Q: What does rev-vdW-DF2 give for LiGeP (#166)?
A: The volume is 17.5 Å³/atom.

Q: What does r2SCAN give for Hf₃V₂Si₃ (#193)?
A: The volume is 15.9 Å³/atom.

Q: What does r²SCAN+rVV10 give for CeAcF6 (P21/m)?
A: The volume is 14.3 Å³/atom.

Task: estimate the r2SCAN result for PbBi₂CuO₅ (#2).
Answer: volume 17.6 Å³/atom

Q: What does r2SCAN give for Rb₄O₁₅ (#1)?
A: The volume is 17.4 Å³/atom.

Task: estimate the r2SCAN result for Ti₂OsPt₃Zn₂ (#160).
Answer: volume 14.7 Å³/atom

Task: estimate the r2SCAN result for Ta4C2N (P63/mmc).
Answer: volume 12.3 Å³/atom

Task: estimate the r²SCAN+rVV10 result for Cs₃Li₂Au₃Se₄ (#10).
Answer: volume 31.4 Å³/atom

Task: estimate the PBEsol result for CsBaAsP6 (P21/m).
Answer: volume 30.8 Å³/atom

Task: estimate the r2SCAN result for RuBe₂Si (#225).
Answer: volume 10.3 Å³/atom

Q: What does r²SCAN+rVV10 give for KB₃P₄ (#113)?
A: The volume is 15.5 Å³/atom.

Q: What does r2SCAN give for Rb3LaF6 (P-3m1)?
A: The volume is 20.6 Å³/atom.

Task: estimate the r²SCAN+rVV10 result for KTl₃CuCl₅ (#115).
Answer: volume 25.3 Å³/atom

As measured, PbAs2S4 (Pnma) has a volume of 23.16 Å³/atom (diffraction).
Task: estimate the PBE result for PbAs₂S₄ (#1).
Answer: volume 30.2 Å³/atom

Task: estimate the r²SCAN+rVV10 result for CsMnFeTe3 (Imm2).
Answer: volume 36.3 Å³/atom

In the lab, Na2WO4 (Fd-3m) shows a volume of 13.59 Å³/atom (298 K, diffraction).
Task: estimate the HSE06 result for cubic Na₂WO₄.
Answer: volume 13.7 Å³/atom

Task: estimate the r²SCAN+rVV10 result for TlAg3Te2 (C2/m).
Answer: volume 26.3 Å³/atom

Q: What does PBE give for Sc₃Ti₂Ge₃ (#193)?
A: The volume is 18.4 Å³/atom.

Task: estimate the r2SCAN result for La₂AgGaO₆ (#148).
Answer: volume 12.8 Å³/atom

Task: estimate the r2SCAN result for Li₂MgZrO₄ (#119).
Answer: volume 9.9 Å³/atom

Task: estimate the r2SCAN result for AgBiHf₂O₆ (#26).
Answer: volume 13.1 Å³/atom

Q: What does HSE06 give for NaRaSeF (#129)?
A: The volume is 25.8 Å³/atom.

Q: What does r2SCAN give for RbRuSe₂ (#15)?
A: The volume is 29.6 Å³/atom.

Task: estimate the r2SCAN result for Sr2ZrGeO6 (Fm-3m).
Answer: volume 12.4 Å³/atom

Measurements on NiGe (Pnma) find a volume of 13.40 Å³/atom (diffraction).
Task: estimate the PBE result for MnP-type NiGe.
Answer: volume 13.7 Å³/atom

Q: What does r²SCAN+rVV10 give for CuFeI₄ (#23)?
A: The volume is 34.7 Å³/atom.

Task: estimate the PBE result for ScAsO₄ (#13).
Answer: volume 10.7 Å³/atom

Q: What does PBE give for GdTiC₂ (#166)?
A: The volume is 13.2 Å³/atom.

Q: What does rev-vdW-DF2 give for LiSnP (#186)?
A: The volume is 21.9 Å³/atom.

Task: estimate the r2SCAN result for K₂Hf₂As₂O (#139).
Answer: volume 23.3 Å³/atom

Q: What does r2SCAN give for CdFeInS4 (P3m1)?
A: The volume is 23.4 Å³/atom.

Q: What does r2SCAN give for SrLu₂O₄ (#63)?
A: The volume is 14.1 Å³/atom.